{"formula": "Al5GaN6", "sg": "P31m", "case": "Pb incorporated on the Al sublattice (PbAl) (site 1 of 2), site fraction 1/15", "xc": "r2SCAN", "calculated widest DOS gap near the Fermi level EF [eV]": 1.943, "calculated E_LUMO − E_HOMO [eV]": 0.209}
{"formula": "α-Si3N4", "sg": "P31c", "expt.": "optical gap = 5.6 eV (powder, diffuse reflectance edge)", "xc": "PBE", "calculated widest DOS gap near the Fermi level EF [eV]": 4.663, "calculated E_LUMO − E_HOMO [eV]": 4.663}